DFT results

(11-20) YSbSe<sub>3</sub> surface (space group #160) by DFT-r2SCAN (remark: perhaps lowered by a distortion) → surface energy 0.5 J/m²
ScGa<sub>2</sub>S<sub>4</sub> (space group #166) by r2SCAN+rVV10 → net moment 0.0 μB per atom
monoclinic hafnium oxide (space group #14) by DFT-r2SCAN → volume 11 Å³ per atom [experiment: volume 11.53 Å³/atom (diffraction)]
Sc5Sb4Se (space group Immm) by DFT-r2SCAN → shear modulus 45 GPa, Young's modulus 111 GPa